First-principles data

| Crystal | Space group | Case | Method | Remark | Result | measured |
|---|---|---|---|---|---|---|
| TaRh | P4/mmm | - | r2SCAN meta-GGA | - | formation enthalpy -0.50 eV per atom | - |
| FrAgCu₂TeSe | Cm | superlattice period 1 + 1 | r2SCAN meta-GGA | - | mh* (harmonic average over directions) 0.579 m_e; highest zone-center phonon frequency of the computed cell 305.3 cm-1 | - |
| MgTaNi₂ | Fm3̄m | - | r2SCAN meta-GGA | without LO-TO splitting | highest Γ-point phonon frequency 327 cm-1 | - |
| Ag2CdSnSe4 | I-42m | +4.5% biaxial strain in the (110) plane, other dimensions held | r2SCAN meta-GGA | - | lowest zone-centre optic mode frequency (negative when imaginary) 35.11 cm-1 | - |
| Pb3Si5Ge8 | R3m | - | r2SCAN meta-GGA | - | formation enthalpy 0.19 eV per atom | - |
| CoSb2-type IrN₂ | - | under biaxial strain of -1.2% in the (010) plane | CHGNet 0.3.0 (machine-learned potential) | doubtful | strain energy per atom 3.415 meV atom⁻¹; average in-plane stress (σxx + σyy)/2 (tensile > 0) -5.443 GPa | - |
| GeGaAsSe | P3m1 | - | r²SCAN+D3(BJ) | - | mh* (harmonic average over directions) 0.274 m_e | - |
| titanite-type CaSi₂O₅ | C2/c | - | TM | doubtful: it includes the strain energy of another functional's geometry | formation enthalpy -3.00 eV per atom | CaSi2O5 (P-1): formation enthalpy -2483 kJ/mol, or -3.217 eV per atom (by high-temperature oxide melt calorimetry) |
| Li₂AlIrO₄ | P2/m | under biaxial strain of -2% in the (100) plane | r2SCAN meta-GGA | - | strain energy per atom 9.718 meV atom⁻¹; average in-plane stress (σxx + σyy)/2 (tensile > 0) -8.889 GPa | - |
| CrRh₄ | I4/m | - | WC | - | net spin moment 0.32 μ_B/atom | - |
| CaH₂CdO₂Cl₂ | P3m1 | - | BEEF-vdW | - | formation enthalpy -1.68 eV per atom | - |
| Ti₃Zn₂Ga | P4/mmm | under biaxial strain of -1.5% in the (001) plane | DFT (PBEsol) | without LO-TO splitting | highest Γ-point phonon frequency 269 cm-1 | - |
| Ta₂WCu | Fm3̄m | - | HSE06 hybrid DFT | - | formation enthalpy 0.13 eV per atom | - |
| Cs₂AgRhCl₆ | P3̄m1 | - | r2SCAN meta-GGA | - | mh* (harmonic average over directions) 2.885 m_e | - |
| MgScAgNi | F-43m | on the lattice of MgScPdNi | SOGGA | - | net spin moment 0.00 μ_B/atom | - |
| Tl₂SnCd₂Te₄ | C2/m | - | PET-OMAD-S (machine-learned potential) | - | K0 24 GPa | - |
| V2WC2 | R3m | - | PET-OMat-S (machine-learned potential) | - | Voigt–Reuss–Hill shear modulus 128.9 GPa; isotropic Young's modulus in the Voigt–Reuss–Hill (VRH) scheme 332.2 GPa; stiffness matrix element C11 454.3 GPa; stiffness matrix element C12 130.8 GPa; stiffness matrix element C13 192.8 GPa; stiffness matrix element C33 416.9 GPa | - |
| LaAg₂Al₂ | I4/mmm | under uniaxial strain of +3% in the [110] direction | MACE-MPA-0 (machine-learned potential) | - | volume 22.0 A^3/atom | - |
| LiGaSeS | I2₁2₁2₁ | - | r2SCAN meta-GGA | - | unit-cell parameter a 5.657 Å; cell length b 5.787 Å; c-axis length 10.54 Å; mass per unit volume 3.612 g/cm3; ⟨dNN⟩ 2.360 Å | - |
| HgZn4SSe4 | R3m | - | GAM | doubtful: the gap is so narrow that the bands may be inverted | mh* (harmonic average over directions) 0.184 m_e | - |
| Zn₃SiAl | P6₃mc | - | DFT-LDA | - | computed band gap Eg 0.00 eV | - |
| CaAlGaPo4 | I222 | - | HISS | - | transverse sound velocity vt of the polycrystalline aggregate 1.310 km s⁻¹; elastic Debye temperature θD 134.5 K | - |
| MoFe₅ | C2/m | - | DFT (PBEsol) | without LO-TO splitting | highest Γ-point phonon frequency 317 cm-1 | - |
| Ba3In2As3P | C2 | - | HSE06 hybrid DFT | - | computed band gap Eg 1.50 eV | - |